## rhombohedral K1 Sc2 Te4 [No. 166]
DFT-r2SCAN results
mass density: 4.22 g/cm3
energy relative to competing phases: 45 meV/atom
atomisation energy per atom: 3.89 eV per atom
density of states at the Fermi energy: 0.24 per eV per atom

## monoclinic BiNbO₄ (bismuth orthoniobate) [No. 15]
DFT-HSE06 results
theoretical band gap Eg: 3.71 eV
observed: BiNbO4 (Pnna): optical gap 3.08 eV (at an unstated temperature, by diffuse reflectance, on a polycrystal)

## monoclinic AgSbS₂ (silver antimony disulfide) [No. 8]
DFT-HSE06 results
static k value: 23.4

## orthorhombic Mn2 S4 Sn1 [No. 65]
DFT-r2SCAN results
modulus of rigidity: 37 GPa
Young's modulus (Y): 91 GPa

## Si5C2N4 [P31m], (10-10) surface
DFT-r2SCAN results
E_surf: 2.78 J m-2

## trigonal Bi1 Ca3 Te2 [No. 164], (01-13) surface
r2SCAN+rVV10 results
E_surf: 0.60 J m-2

## GaP [P63mc], bands: hse06, direction: fastest, kelvin: 300, field: 100, length: 50
ensemble Monte Carlo (on r2SCAN's valleys corrected by HSE06) results
remark: with couplings borrowed from higher states
μe along the field (Monte Carlo): 370 cm² V⁻¹ s⁻¹

## tetragonal HgIn₂Se₄ (mercury indium selenide) [No. 111]
r2SCAN+rVV10 results
mass density: 6.19 g/cm3
energy relative to competing phases: -18 meV/atom
atomisation energy per atom: 2.98 eV per atom
observed: HgIn2Se4 (defect chalcopyrite, I-4): density 6.3 g/cm³

## FeCoBe8AlSi [R3m]
Meep, on r2SCAN with the gap of HSE06 results
wire grid polarizer contrast ratio at 365 nm: 54.7 dB
optical transmission through the wire-grid polarizer (WGP) at 365 nm: 55 %

## trigonal H1 Re3 [No. 162]
DFT-r2SCAN results
enthalpy of formation: 0.00 eV per atom

## Sc2AlSi2 [Immm]
DFT-r2SCAN results
V/N: 17.5 Å^3/atom

## tetragonal Ga1 Nb1 Zn2 [No. 123], spin-orbit: if heavy
DFT-r2SCAN results
phonon-limited resistivity at room temperature along the most conductive direction (r2SCAN, with any spin-orbit correction): 6.87 μΩ-cm
resistivity anisotropy ρ_max/ρ_min (r2SCAN, with any spin-orbit correction): 1.10
Ziman resistivity ρe-ph at T = 77 K (r²SCAN plus SOC correction, if any): 0.88 μΩ-cm
temperature coefficient of the phonon-limited resistivity at room temperature (r2SCAN, with any spin-orbit correction): 0.374 % per K
electron transport relaxation time τtr at room temperature (Drude model, r2SCAN, incl. any SOC correction): 27.5 fs
ωp (r2SCAN + SOC correction, if any): 5.01 eV

## Li2Ca3Ge2Te4Se2 [R-3m]
r2SCAN+rVV10 results
enthalpy of formation: -1.23 eV per atom

## monoclinic HfTe₃ (hafnium tritelluride) [No. 11]
vdW-DF3-opt2 results
enthalpy of formation: -0.62 eV per atom

## orthorhombic Al2 N4 Si1 Zn1 [No. 31], temperature: 300, grain: 20
DFT-r2SCAN results
lattice thermal conductivity along the most conductive direction at room temperature (BTE, r2SCAN): 74.45 W/(m K)
isotopically pure average lattice thermal conductivity at room temperature (r2SCAN, BTE): 70.69 W/(m K)
r2SCAN BTE 4ph share of heat-carrying phonon scattering at room temperature: 2.5 %
Λ50 at room temperature (phonon BTE, r2SCAN): 595.4 nm
lattice thermal conductivity along the a axis at room temperature from the Boltzmann transport equation with r2SCAN: 69.94 W/(m K)
lattice thermal conductivity along the b axis at room temperature (BTE, r2SCAN): 60.29 W/(m K)

## orthorhombic LaN (lanthanum mononitride) [No. 44]
r2SCANh results
theoretical band gap Eg: 1.57 eV

## AlRhO3 [P63/mmc], temperature: 300
Boltzmann equation in r2SCAN results
direction-averaged lattice contribution to the thermal conductivity at room temperature from Boltzmann transport theory at the r2SCAN level: 99.48 W/(m K)
smallest principal value of the lattice thermal conductivity tensor at room temperature from the Boltzmann transport equation with r²SCAN: 39.72 W/(m K)
κL anisotropy (max/min) at room temperature from the r²SCAN phonon BTE: 3.26
average phonon linewidth-to-frequency ratio at room temperature from the Boltzmann transport equation with r2SCAN: 0.35 %
fraction of the phonon thermal conductivity carried by interband tunneling at room temperature (r2SCAN BTE): 0.31 %

## monoclinic Ga1 In1 Te2 [No. 8]
HSE06+D3 results
enthalpy of formation: -0.37 eV per atom

## LuTh2Si6C2N9 [P4bm]
DFT-HSE06 results
theoretical smallest valence-to-conduction band separation at the same k-point: 3.21 eV

## LiMnF3 [R3c]
r2SCAN+U results
enthalpy of formation: -3.03 eV per atom

## trigonal Bi₂S₃ (bismuth sulphide) [No. 164], carriers: holes, per-atom: 0.1
DFT-r2SCAN results
r2SCAN logarithmically averaged phonon energy ħω_log at a doping of 0.1 holes per atom: 10.8 meV

## monoclinic C7 Y1 [No. 12]
a learned potential, on a structure that the potential relaxed and DFT didn't results
volume of the MLFF-optimized structure without DFT optimization: 10.12 Å^3/atom
E_f (MLIP energy and geometry, not DFT-relaxed): -0.097 eV per atom
MLIP energy above competing phases (MLIP-relaxed structure, no DFT relaxation): 57 meV/atom

## DyCoO3 [Pnma], (121) surface, no spin
r2SCAN+U results
remark: 4f levels left out
ionization energy: 6.24 eV

## SrCa(O2)2 [C2/m]
HSE06, on the structure from r2SCAN, of the electrons alone, at long wavelengths results
HSE06-calculated refractive-index anisotropy Δn: 0.087
refractive index n (HSE06): 1.736

## tetragonal Fe1 Sb2 Ti4 [No. 140]
DFT-r2SCAN results
hyperbolic bandwidth: 0.00 eV
C*ab: 4
CIE 1976 lightness (L*): 78
CIELAB a*: 1
CIE 1976 colour parameter b*: 4
minimum plasma energy over polarizations: 0.83 eV

## Ca3Zn4ON4 [R-3m], gap: G0W0, wavelength: 193, period: 100, width: 30, height: 150
r2SCAN with the gap of G₀W₀@r2SCAN, with independent particles results
193 nm refractive index (RI) of the film: 2.32
imaginary refractive index k of the film at 193 nm: 1.21

## rutile vanadium(IV) oxide
SCAN results
net spin moment: 0.33 μB per atom

## orthorhombic B2 Ta3 [No. 65]
DFT-r2SCAN results
bulk modulus K: 276 GPa

## monoclinic Nb1 O6 Ti1 Y1 [No. 14]
DFT-r2SCAN results
bulk modulus K: 165 GPa

## tetragonal B2 Ba1 Ir1 Os1 [No. 119], gap: HSE06, wavelength: 248, period: 100, width: 30, height: 200
Meep, on r2SCAN results
optical transmission through the wire-grid polarizer (WGP) at 248 nm: 31 %

## orthorhombic In3 Ir5 S12 [No. 74]
DFT-HSE06 results
theoretical band gap Eg: 1.40 eV

## infinite-layer SrCuO2 [P4/mmm]
r2SCAN+U results
bulk modulus K: 123 GPa